compound  symmetry  case  functional  remark  result  expt.
orthorhombic Mg2ZnSe2Te  Immm  -  PET-OMat-S (machine-learned potential)  -  lowest optical phonon at the zone centre (negative if imaginary) -57.51 cm⁻¹  -
wolfram (W)  -  +1.5% biaxial strain parallel to (110)  r2SCAN  -  theoretical band gap 0.00 eV  unstrained W (Im-3m): band gap 0 eV (a metal, no gap)
orthorhombic CdZn2Te3  C2221  +2.25% biaxial strain in (100), no Poisson relaxation  PBE  -  theoretical band gap 0.65 eV  -
trigonal BaCd2P2  P-3m1  lattice fixed to that of BaCd2As2  CHGNet 0.3.0 (machine-learned potential)  -  bulk modulus 29 GPa  -
Sr2BiTaO6  Pmm2  -  revPBE  -  formation energy -2.29 eV per atom  -
bcc elemental iron  Im-3m  -  PBEsol  -  magnetic moment 2.16 μB per atom  saturation moment per atom 2.218 μB (0 K)
molybdenum (Mo)  -  -  PBEsol  -  density 10.38 g/cm³; mean distance to the nearest neighbour 2.712 Å; lattice constant a 3.131 Å; mean distance from the Mo site to its 8 nearest neighbours 2.712 Å  density 10.2 g/cm³ (bcc, 298 K), a = 3.146 Å (X-ray powder camera)
GeSiN2O  Cc  +1.5% biaxial strain in the (001) plane  LDA  -  theoretical band gap 3.47 eV  -
cubic AuIn  Fm-3m  -  PBE  doubtful  mean Fermi velocity 13.22 10⁵ m/s  -
Ba4Ti3O10  Cmce  at 9 GPa  r2SCAN  -  longest distance from Ba to its first shell of neighbours 2.804 Å; change in volume -5.656 %  -
AuSi2N3  Cmc21  -  r2SCAN  doubtful  hole mass (harmonic mean over directions) 1.516 m_e  -
MoSSe  -  2D form  PBEsol  doubtful  electron affinity 4.32 eV  -
hexagonal AgAl  P-6m2  +0.8% biaxial strain parallel to (0001)  LDA  -  density of states within about 0.2 eV of the Fermi level 0.245 states/eV per atom; mean Fermi velocity 9.680 10⁵ m/s; energy relative to the unstrained cell 0.986 meV/atom; mean in-plane stress, positive in tension 1.078 GPa  -
tetragonal Ca2ZnO2Cl2  I4/mmm  -  PBEsol  -  electron effective mass 0.77 electron masses  -
SrCaFe2O6  P4/mmm  +3% biaxial strain in the (100) plane  PBE  -  lattice constant c 7.855 Å; density 4.830 g/cm³; mean distance to the nearest neighbour 2.069 Å; shortest distance from Ca to its first shell of neighbours 2.658 Å; longest distance from Ca to its first shell of neighbours 2.752 Å; strain normal to the (100) plane -2.304 %  -
rhombohedral MgNiO2  R-3m  -  PW91  -  magnetic moment 0.00 μB per atom  -
monoclinic MgGeZn2O4  Cm  -  MACE-MPA-0 (machine-learned potential)  -  lowest optical phonon at the zone centre (negative if imaginary) 71.93 cm⁻¹  -
tetragonal tin antimonide (SnSb)  P4/mmm  +1.5% [110] uniaxial strain, lateral dimensions fixed  PET-OMAD-S (machine-learned potential)  -  energy relative to the unstrained cell 1.798 meV/atom; uniaxial stress, positive in tension 1.336 GPa  -
2H-elemental silver  -  -  PBE  -  volume 17.9 Å³ per atom  volume 17.81 Å³/atom (diffraction)
trigonal ordered Sn1.5Si1.5C  P3m1  lattice fixed to that of Ge3Si3C2  WC  -  density of states within about 0.2 eV of the Fermi level 0.411 states/eV per atom  -
Zn4SSeTe2  Amm2  -  r2SCAN  -  theoretical band gap 1.13 eV  -
trigonal Ti2YScO6  P3m1  -  SevenNet-l3i5 (machine-learned potential)  -  elastic constant C11 202.1 GPa; elastic constant C12 184.9 GPa; elastic constant C13 98.47 GPa; elastic constant C33 181.1 GPa; elastic constant C44 61.55 GPa  -
51R-carborundum  -  -  r2SCAN  -  volume 10.3 Å³ per atom  volume 10.34 Å³/atom (51-layer polytype, diffraction)
tetragonal Sn3Zn2S5  I4/mmm  -  PBEsol  -  volume 21.1 Å³ per atom  -
hexagonal tungsten monophosphide (WP)  P63mc  -  WC  -  density of states within about 0.2 eV of the Fermi level 0.661 states/eV per atom; mean Fermi velocity 4.406 10⁵ m/s  -
monoclinic Cd2Mn3O8  C2/m  +3% biaxial strain parallel to (010)  PBEsol+U  -  magnetic moment 0.69 μB per atom  -
K2ClBr  P4/mmm  at 4.5 GPa  SCAN  -  hole mass (harmonic mean over directions) 1.154 m_e  -
hexagonal tantalum mononitride (TaN)  P63/mmc  -  PET-OMat-S (machine-learned potential)  without LO-TO splitting  highest zone-center phonon 626 cm⁻¹  -
Ru2ZrN3  I4/mmm  -  PBEsol  -  density 9.001 g/cm³; mean distance to the nearest neighbour 2.086 Å; lattice constant a 3.052 Å; mean distance from the Ru site to its 6 nearest neighbours 2.152 Å  -
Li2AuSn  F-43m  at 4.5 GPa  SCAN  -  density of states within about 0.2 eV of the Fermi level 0.224 states/eV per atom; mean Fermi velocity 11.40 10⁵ m/s  -
trigonal PbSiP2  P3m1  P = 8 GPa  LDA  -  volume 21.0 Å³ per atom  -
SiGe  P63/mmc  -  r2SCAN  -  density of states within about 0.2 eV of the Fermi level 0.341 states/eV per atom; energy relative to the Pmma structure 461.1 meV/atom  -